PBEsol gives KTe6U2 (Immm, orthorhombic) a cell volume per atom of 32.3 Å3/atom.

LDA predicts that C8H9NSe (P-1, triclinic) (at a pressure of 0.5 GPa) has a calculated energy gap of 1.84 eV.

MEAM (force field) gives Pt (R-3m, rhombohedral) (-2% (0001) biaxial strain) a cell volume per atom of 14.8 Å3/atom. As measured, unstrained Pt (Fm-3m) has a volume of 15.09 Å³/atom (diffraction).

SevenNet-l3i5 (machine-learned potential) gives B3CNi8 (P422, tetragonal) (+1.2% (110) biaxial strain) a cell volume per atom of 8.8 Å3/atom.